formula & symmetry & case & observed & theory & remark & result \\
\hline
L12 MnNi3 & Pm-3m & -2% uniaxial strain along [001] & unstrained MnNi3 (Pm-3m): ordered moment = 3.5 μB (for Mn, roughly) & r2SCAN+rVV10 & - & DOS near E_F (about ±0.2 eV) 0.486 states/eV per atom; mean carrier speed at the Fermi energy 4.642 10⁵ m/s; spin polarisation in the vicinity of the Fermi level -25.40 %; maximum atom-resolved spin moment 3.591 μ_B; strain energy 2.407 meV per atom; tension-positive uniaxial stress -3.189 GPa \\
Hg3CdS4 & P-43m & - & - & MS1 & - & formation energy per atom -0.25 eV atom⁻¹ \\
BeZnGe2Sb3P & P1 & on the lattice of BeZnSi2Sb3P & - & optB86b-vdW & - & theoretical minimum direct energy gap 0.477 eV \\
CdLiRbO₂ & C2/m, no. 12 & - & - & r2SCAN & - & D_calc 4.846 g/cm3; mean NN distance 2.208 Å; a-axis lattice constant 11.49 Å; lattice parameter b 3.614 Å; cell parameter along the c axis 7.963 Å; β (conventional cell) 100.9 deg \\
HfS₂ & Pa-3, no. 205 & - & - & rVV10 & - & E − E_1T 227.4 meV per atom \\
Au₂Ni₄MnMgN₂ & I4/mmm, no. 139 & - & - & HISS & not the ground state & total magnetic moment per atom 0.57 μB per atom \\
IrSrRbH₆ & F-43m, no. 216 & - & - & PBEsol & - & average volume per atom 13.4 Å^3/atom \\
AsSCl & P63mc & - & - & LDA (VWN) & - & orientationally averaged effective hole mass (harmonic average) 0.959 m_0 \\
RbWF6 & R-3 & on the lattice of RbCrF6 & - & HSE06 & doubtful: the cells may be in different spin or electronic states, so their differences needn't come from the stated change & lowest zone-center optical phonon frequency (negative if imaginary) 46.80 1/cm \\
CdZr₃C & Pm-3m, no. 221 & - & - & r2SCAN-L & - & DOS near E_F (about ±0.2 eV) 0.547 states/eV per atom \\
HgCd2Sn2Te5 & Imm2 & on the lattice of HgPb2Sn2Te5 & - & LDA & - & theoretical energy gap 0.00 eV \\
AuRbCsCl & F-43m, no. 216 & - & - & PBEsol & - & lowest zone-center optical phonon frequency (negative if imaginary) 57.69 1/cm; direction-averaged optical dielectric constant 3.778; static refractive index n(0) averaged over directions 1.944; birefringence (n_e − n_o) 0.000 \\
Mg₆SO₃Se₂ & P1, no. 1 & biaxially strained by +3% in the (100) plane & - & SevenNet-0 (machine-learned potential) & - & average volume per atom 18.7 Å^3/atom \\
CaRuNiO6 & P312 & on the lattice of BaRuNiO6 & - & r2SCAN & without LO-TO splitting & highest phonon wavenumber at q = 0 (without LO–TO splitting) 654 1/cm \\
GaInSbAs & P4/nmm, no. 129 & - & - & r2SCAN & - & average volume per atom 23.9 Å^3/atom \\
Be₂KCsBr₆ & Cm, no. 8 & - & - & MS1 & - & conduction-band effective mass 0.43 m_0 \\
ordered Hf₀.₂₅Zr₀.₇₅O₂ & I-42m, no. 121 & - & - & r2SCAN+rVV10 & - & theoretical minimum direct energy gap 4.738 eV \\
MgBa₃O & Pm-3m, no. 221 & - & - & SevenNet-l3i5 (machine-learned potential) & without LO-TO splitting & highest phonon wavenumber at q = 0 (without LO–TO splitting) 99 1/cm \\
SiWCN & P3m1, no. 156 & - & - & PET-OMat-S (machine-learned potential) & - & Voigt–Reuss–Hill shear modulus 109.5 GPa; E_Hill 284.9 GPa; elastic constant C11 422.7 GPa; elastic constant C12 163.4 GPa; elastic constant C13 132.6 GPa; elastic constant C33 446.7 GPa \\
Pd2AuZn3 & P4/mmm & - & - & rSCAN & doubtful: it relaxed to a cell whose proportions differ from the given one's by over 8% & DOS near E_F (about ±0.2 eV) 0.302 states/eV per atom \\
In₂RhSc₃ & P4/mmm, no. 123 & - & - & PBEsol+SOC & - & DOS near E_F (about ±0.2 eV) 0.648 states/eV per atom \\
ScLuAs₂O₈ & I-4m2, no. 119 & [001]–[100] shear strain: +4.5% & - & PET-MAD-S 1.6 (machine-learned potential) & - & strain energy 5.956 meV per atom; shear stress component 3.503 GPa \\
TiZrHf₂O₈ & Cmm2, no. 35 & biaxially strained by +2.4% in the (001) plane & - & CHGNet 0.3.0 (machine-learned potential) & - & average volume per atom 12.7 Å^3/atom \\
Ga₂InY₃La₃Ge₃ & C2, no. 5 & (001) in-plane biaxial strain of +3%, no out-of-plane cell relaxation & - & PBEsol & - & DOS near E_F (about ±0.4 eV) 0.777 states/eV per atom; strain energy 22.52 meV per atom; average of the two in-plane principal stresses (tension taken as positive) 4.373 GPa \\
zinc-blende BeSe & F-43m & +3% biaxial strain in the (001) plane & unstrained BeSe (zincblende, F-43m): smallest direct gap = 5.5 eV (direct gap at zone centre) & GLLB-SC & - & theoretical minimum direct energy gap 5.433 eV \\
SnC₂N₄ & Pn-3m, no. 224 & - & - & HSE06 & without LO-TO splitting & highest phonon wavenumber at q = 0 (without LO–TO splitting) 2431 1/cm \\
Pb2SeTe & Pmm2 & +0.8% uniaxial strain along [010] & - & PBEsol & - & average volume per atom 31.5 Å^3/atom \\
CdHfN2 & R-3m & -1.6% biaxial strain in the (0001) plane & - & PBEsol & - & lowest zone-center optical phonon frequency (negative if imaginary) 63.35 1/cm; direction-averaged optical dielectric constant 9.576; static refractive index n(0) averaged over directions 3.094; birefringence (n_e − n_o) -0.171 \\
YAcK₂Se₄ & P2/m, no. 10 & - & - & PBEsol & - & theoretical minimum direct energy gap 2.020 eV \\
Mg3HgS2Se2 & Pmm2 & - & - & HSEsol+SOC & doubtful & orientationally averaged effective hole mass (harmonic average) 0.720 m_0 \\
V4Cr & I4/m & - & - & PET-OMat-S (machine-learned potential) & - & lowest zone-center optical phonon frequency (negative if imaginary) 174.9 1/cm \\
Sn₃In₃Sr₂BaH₃ & R3, no. 146 & - & - & PBEsol & - & formation energy per atom -0.45 eV atom⁻¹ \\